Calculated properties

Nb2VSi2 [No. 127] was studied in r2SCAN+SOC, where its volume equals 15 Å³/atom.
CsRbSn2O3 [No. 166] (under biaxial strain of -2.4% in the (10-10) plane) was studied in r2SCAN+D3(BJ), where its volume equals 23 Å³/atom.
Ti3Cu2 [No. 139] (pressure: 4 GPa) was studied in r2SCAN+SOC, where its volume equals 14 Å³/atom.
AgInSn2 [No. 123] was studied in r2SCAN+rVV10+SOC, where its volume equals 24 Å³/atom.
Within mBEEF, YLaAl2O6 [No. 148] is found to have a volume of 14 Å³/atom.
TiRuNiAl [No. 216] was studied in SCAN, where its volume equals 13 Å³/atom.
Zr3N2 [No. 166] was studied in HISS, where its volume equals 14 Å³/atom.
Within GGA-PBEsol, Zr2NiAs4 [No. 115] is found to have a volume of 17 Å³/atom.
Within MS-PBEl, Ba2N2Te [C2/m] is found to have a volume of 29 Å³/atom.
Within DFT-LDA, CsRb2NbSe3Te [Cm] is found to have a volume of 35 Å³/atom.
Experimentally, NaInS2 (R-3m) has a volume of 20.76 Å³/atom (diffraction). Within vdW-DF-C09, NaInS2 [P-3m1] is found to have a volume of 21 Å³/atom.
Within r2SCAN+SOC, Hg3SnS2Te2 [No. 156] (pressure: 6 GPa) is found to have a volume of 28 Å³/atom.
Within DFT-LDA, HgMg2S2Se [No. 160] is found to have a volume of 24 Å³/atom.
Within GFN1-xTB (tight binding), Pb2SeTe [Pmm2] (+1.6% uniaxial strain along [010]) is found to have a volume of 29 Å³/atom.
Mg2ZnSSe2 [Imm2] was studied in GGA-PBEsol, where its volume equals 24 Å³/atom.
Within DFT-LDA, RhPt2Ga2 [No. 164] is found to have a volume of 15 Å³/atom.
PdCu2Ga [No. 123] was studied in GGA-PBEsol, where its volume equals 13 Å³/atom.
BaPt2As [No. 122] (-2% [110] uniaxial strain) was studied in r2SCAN+SOC, where its volume equals 27 Å³/atom.
Experimentally, Lu2Si2O7 (C2/m) at ambient pressure has a volume of 12.51 Å³/atom (293 K, diffraction). Within r2SCAN-L, Lu2Si2O7 [C2/m] (at 8 GPa) is found to have a volume of 12 Å³/atom.
Mg4Au4AlGa3 [No. 215] was studied in HSE, where its volume equals 20 Å³/atom.
Mo4Se5STe2 [No. 1] was studied in MACE-MPA-0+D3(BJ) (machine-learned potential), where its volume equals 21 Å³/atom.
double perovskite MgLa2GeO6 was studied in PBEsol+D3(BJ), where its volume equals 11 Å³/atom.
Within MACE-MPA-0 (machine-learned potential), Ge3P4 [Fd-3m] is found to have a volume of 20 Å³/atom.
Within PET-OMat-S (machine-learned potential), YZnIn2 [No. 123] is found to have a volume of 23 Å³/atom.
LaPtIn3 [No. 107] (under biaxial strain of +2% in the (001) plane) was studied in optB88-vdW, where its volume equals 26 Å³/atom.
Within MACE-MPA-0 (machine-learned potential), Hf2CoPdGe2 [No. 156] is found to have a volume of 17 Å³/atom.
YSi2TaO8 [I-4] was studied in GGA-PBEsol, where its volume equals 10 Å³/atom.
Al5P2As2Bi [R3m] was studied in PET-OMat-S (machine-learned potential), where its volume equals 24 Å³/atom.
Within HSE, TiBiS2 [No. 187] is found to have a volume of 22 Å³/atom.
Within mBEEF, LuAl2Si2 [No. 164] (under biaxial strain of +1.6% in the (0001) plane) is found to have a volume of 20 Å³/atom.
Within MACE-MPA-0 (machine-learned potential), Zn3InGaO6 [No. 160] is found to have a volume of 12 Å³/atom.
MgBe2As2 [P-3m1] was studied in r²SCAN, where its volume equals 16 Å³/atom.